DFT results

| Compound | Symmetry | Case | Theory | Remark | Result | experimental value |
|---|---|---|---|---|---|---|
| gaseous Sn(SH)4 | - | name: tetrakis(sulfanyl)tin | ωB97M-V//ωB97X-D3(BJ) | - | S 3p share of the orbital emptied by vertical ionization 99 %; root-mean-square radius of the orbital emptied by vertical ionization 2.1 Å | - |
| H-covered Si(001)-(2×1) with rebonded SB step edges, apart from the reacting sites | - | reaction GeCl2(g) → GeCl2* (addition to dangling bonds; the Ge atom bridges the two sites) at two neighbouring rebonded atoms at a step's foot (bare Si and bare Si), 4.73 nm² surface cell | ωB97M-V//r2SCAN+rVV10 | r2SCAN+rVV10 missed its lab check on barriers; no saddle was found; other bonds change too | activation barrier (from the adsorbed state) 0.66 eV | - |
| rhodium aluminide (RhAl) | Pm-3m, no. 221 | free-standing 1.89 nm thick (110) film, 9 monolayers | PBEsol on rescaled r2SCAN geometries | this method missed its lab check on elements' work functions | work function 4.98 eV | - |
| Ir(111) with 1.0 F per nm² on its terrace | - | etch step *IrF4 + *F → IrF5(g) (the Ir is an adatom, and takes F from the terrace), 1.02 nm² cell | r2SCAN+rVV10 | other bonds change too | Bader charge of the reacting F atom at the transition state -0.59 e | - |
| Rh2 Si1(010) surface | Pnma, no. 62 | axes: 5.5 × 3.9 × 7.4 Å | r2SCAN+rVV10//rev-vdW-DF2 | not checked against measurements | work function 4.90 eV | - |
| scission of a ring bond in cyclo[C(CHC)CCCHCHCH]*, yielding CCHCHCHC(C)CHC*, on Ru(0001) | - | - | harmonic transition-state theory on r2SCAN+rVV10//rev-vdW-DF2 | the same calculation in rev-vdW-DF2 missed its lab check on barriers | log10 of the forward rate constant in s⁻¹ (200 °C) 3.7; log10 of the forward rate constant in s⁻¹ (300 °C) 5.4; log10 of the forward rate constant in s⁻¹ (400 °C) 6.6; log10 of the backward rate constant in s⁻¹ (300 °C) 1.9 | - |
| zinc-blende indium phosphide | - | H_{i} center, total magnetization (μB): 1 for q = 0, 0 for q = -1, metastable minimum for q = 0 | HISS | one charge is never the lowest (negative U); from an extrapolated curve; such barriers missed their lab check, and real ones can be far lower | classical capture barrier from the configuration-coordinate curves (hole capture at charge -1) 0.03 eV | - |
| SrPd2Ge2 | I4/mmm | - | r²SCAN | - | lattice constant a 4.403 Å; lattice constant c 10.264 Å | a = 4.42, c = 10.104 Å (powder XRD) |
| amorphous indium-gallium oxide (3:1 In:Ga) | - | In atom (with a share of the trapped electrons; neighbours O at 2.07, 2.09, 2.09 and 2.31 Å; nearest metal Ga at 2.79 Å; 1.86 Å from the defect) at an O vacancy (charge 0; the missing O was bonded to 3 In and 1 Ga; nearest metals Ga at 1.6 Å, In at 1.9 Å, In at 2.4 Å, In at 2.5 Å and In at 3.7 Å) | LAK on r2SCAN geometries | such values missed their lab check, which had only other elements; a learned potential made the glass | quadrupole coupling C_Q of ¹¹⁵In 181 MHz; field-gradient asymmetry η 0.26 | - |
| Ta in place of one Pd atom 2.3 Å below the Pd(111) surface | - | - | rev-vdW-DF2 | - | height of Ta above the clean surface's top atoms -2.18 Å; displacement of Ta from the lattice site 0.09 Å; distance from Ta to the nearest Pd 2.70 Å; Bader charge of Ta 1.60 e; largest displacement of a host atom 0.04 Å | - |
| the gas-phase dissociative electron attachment e⁻ + SiMe(OEt)3 → SiMe(OEt)2⁻ + OEt | - | - | ωB97M-V//ωB97X-D3(BJ) | not checked against measurements; a structure keeps a stray imaginary mode | thermochemical threshold energy at 0 K 3.99 eV | - |
| Ti(N(CH3)2) on the Si/Ti-terminated Ti5Si3(0001) surface | - | - | rev-vdW-DF2 | this method missed its lab check; the program warned about an electronic state | formation energy (against Ti(s), CH4(g), NH3(g) and H2(g)) 0.24 eV | - |
| third intermediate in the aqueous cleavage of the Si-N bond of SiF3-NH2 (a cluster model of silicon nitride) by HF2⁻ | - | 3 further explicit waters, etchant at 1 mol/L, associative path; at this point: adduct | ωB97M-V/SMD//B3LYP-D4 | - | Si-N Wiberg bond order (bond to the leaving group) 0.44; intrinsic atomic orbital charge on the central Si 1.98 e; intrinsic atomic orbital charge on the leaving N -0.77 e; Si-O Wiberg bond order (new bond) 0.45 | - |
| gas-phase reaction SbH2(iPr) → SbH2 + iPr | - | - | a collision-limit estimate on ωB97M(2)//PBE0-D3(BJ) | not checked against measurements | log10 of an upper bound on the high-pressure rate constant in s⁻¹ (200 °C) -5.5; log10 of an upper bound on the high-pressure rate constant in s⁻¹ (300 °C) -1.3; log10 of an upper bound on the high-pressure rate constant in s⁻¹ (400 °C) 1.6 | - |
| P21/c monoclinic phase of HfO2 with Sr dopants at 3.12% of cation sites and charge-neutralizing O vacancies at 1.56% of sites | - | on a (001) polar-phase template at -2% epitaxial strain, in its own energetically favored orientation, one Hf31SrO63 quasirandom configuration | PBEsol | not checked against measurements | mean static permittivity (at fixed strain) 17.5; static permittivity normal to the film (at fixed strain, with its long axis along the film's normal and its twofold axis in the film's plane) 15.2; mean optical permittivity 4.94; lowest principal static permittivity (at fixed strain) 14.8; middle principal static permittivity (at fixed strain) 18.5; highest principal static permittivity (at fixed strain) 19.3 | - |
| Al(C2H5)Br on Al-terminated γ-TiAl(110) | - | - | r2SCAN+rVV10//rev-vdW-DF2 | the same calculation in rev-vdW-DF2 missed its lab check; the slab's lower magnetic state isn't used | formation energy (against Al(s), HBr(g), CH4(g) and H2(g)) -1.08 eV | - |
| reaction InHBr(g) + e⁻ → InBr⁻(g) + H(g) | - | - | CCSD(T)//ωB97X-D3(BJ) | not checked against measurements | thermochemical threshold energy at 0 K 0.21 eV | - |
| gas-phase dissociation SnH3(SiMe3)⁺ → SnH2(SiMe3)⁺ + H | - | - | ωB97M-V//ωB97X-D3(BJ) | not checked against measurements | dissociation energy at 0 K 1.50 eV | - |
| gaseous POF⁻ | - | doublet, anion of: fluorooxophosphorus | ωB97X-D3(BJ) | - | Hirshfeld charge on the P atom -0.20 e; Hirshfeld charge on the O atom -0.52 e; Hirshfeld charge on the F atom -0.28 e; Hirshfeld spin population on the P atom 0.73; Hirshfeld spin population on the O atom 0.22; Hirshfeld spin population on the F atom 0.06 | - |
| monoclinic (P21/c) HfO2 with La on 12.5% of the cation sites and Ta on 12.5% of the cation sites | - | stress-free, one quasi-random Hf24La4Ta4O64 cell | HSE06 | not checked against measurements | computed band gap (counting any defect levels) 5.01 eV | - |
| low quartz (silica) | - | C_{Si} center, charge +1, spin 1/2, about C1 symmetry, nucleus: Si with 4 O at 1.61 to 1.62 Å, 3.49 Å from the atom with the most spin | HSE06 | the isotropic part lacks core polarization | principal ²⁹Si hyperfine value (smallest in size) 0.84 MHz; principal ²⁹Si hyperfine value (middle in size) 2.16 MHz; principal ²⁹Si hyperfine value (largest in size) 2.27 MHz | - |
| bare Pnma-NiSi(010) (b < a, c) | - | RuO4 adsorbed, 1.13 nm² supercell | r2SCAN+rVV10 | the adsorbed molecule has a nearly broken bond; the slab has a lower form | shortest distance from the molecule's O to the surface's Si 1.60 Å; shortest distance from the molecule's O to the surface's Ni 1.84 Å; shortest distance from the molecule's Ru to the surface's Si 2.56 Å; elongation of the molecule's most stretched Ru-O bond on adsorption 23 %; net Bader charge of the adsorbed molecule -3.51 e | - |
| the gas-phase dissociative ionization e⁻ + GeMe3(OSiMe3) → GeMe2(OSiMe3)⁺ + CH3 + 2 e⁻ | - | - | PBE0-D3(BJ)//ωB97X-D3(BJ) | not checked against measurements | thermochemical threshold energy at 0 K 9.50 eV | - |
| aqueous conversion of [Ta(C2H4O2)(OH)3(H2O)] (distorted octahedral, singlet, ligand bound by 2 alcohol O) to [Ta(C2H5O2)(OH)4] (octahedral, singlet, ligand bound by 1 alcohol O and 1 alcohol OH, protonated at coordinated alcohol O) | - | balanced by liquid water; ligand, in any protonation state: ethylene glycol | PBE0-D3(BJ)/SMD//B3LYP-D4 with no outer waters | not checked against measurements | standard Gibbs energy change at 25 °C 9.4 kJ/mol | - |